First-principles data

According to SCAN, BaCuSeF (No. 129) has a lattice parameter a of 4.210 angstrom and a lattice parameter c of 9.152 angstrom. In experiments on BaCuSeF (P4/nmm), a = 4.239, c = 9.122 Å.

According to r2SCAN+D4, PdH (Fm-3m) has a single-crystal elastic constant C33 of 240 GPa, a single-crystal elastic constant C44 of 71.3 GPa and a single-crystal elastic constant C66 of 71.3 GPa.

At the r2SCAN+rVV10 level, gray As shows a bulk elastic modulus of 43 GPa. Measurements on As (R-3m) find a bulk modulus of 41.2 GPa (single crystal, single-crystal X-ray diffraction in helium at room temperature).

According to HSEsol, RbPb2Br5 (No. 140) has a computed VBM–CBM gap of 3.76 eV. Measurements on it find an optical gap of 3.47 eV (polarized optical absorption edge).

At the vdW-DF3-opt2 level, Zn2PN3 (No. 36) shows an E_f of -0.51 eV/atom.

At the r2SCAN meta-GGA level, EuIn2As2 (No. 194) shows an average volume per atom of 27.8 Å³ per atom. Experiment gives it a volume of 27.42 Å³/atom (90 K, diffraction).

At the r2SCAN+rVV10 level, chalcopyrite AgAlSe2 (I-42d) shows an E_f of -0.71 eV/atom.

According to DFT (PBEsol), α-TeO2 (No. 92) has a computed Eg (direct) of 2.96 eV. In experiments on TeO2 (P41212), the smallest direct gap is 3.79 eV (alpha-TeO2 (paratellurite), powder, diffuse reflectance spectroscopy).

According to r2SCAN meta-GGA, NbRh3 (Pm-3m) has an average volume per atom of 14.4 Å³ per atom. When NbRh3 (Pm-3m) is measured, the volume is 14.43 Å³/atom (diffraction).

According to BEEF-vdW, C14 Laves phase TaFe2 has a lattice parameter a of 4.809 angstrom and a lattice parameter c of 7.931 angstrom. Experimentally, it has a = 4.827, c = 7.838 Å (C14, 298 K).

At the HSE06 hybrid DFT level, B2 RhGa (No. 221) shows an average volume per atom of 13.5 Å³ per atom. Experiment gives it a volume of 13.55 Å³/atom (diffraction).

At the optB88-vdW level, GdAlO3 perovskite shows an effective isotropic shear modulus μ of 114 GPa, an aggregate Young's modulus of 285 GPa, a ν (polycrystalline) of 0.253, a single-crystal elastic constant C11 of 286 GPa, a single-crystal elastic constant C12 of 121 GPa and a single-crystal elastic constant C13 of 116 GPa. When GdAlO3 (Pnma) is measured, the shear modulus is 120 GPa (perovskite, isotropic aggregate).